Simulation summary

With DFT-HSE06, we obtain for Se substituting for Ag (site 1 of 2) in Ag3PS4 (Pmn21) (1 in 12) a calculated widest band gap in the vicinity of the Fermi level of 1.658 eV, a calculated occupied-unoccupied gap of 0.821 eV, a net μ_spin per cell of 1 μ_B and a highest spin moment of any atom of 0.342 μ_B. Experimentally, undoped Ag3PS4 (Pmn21) has an optical gap of 2.43 eV (at room temperature, by diffuse reflectance).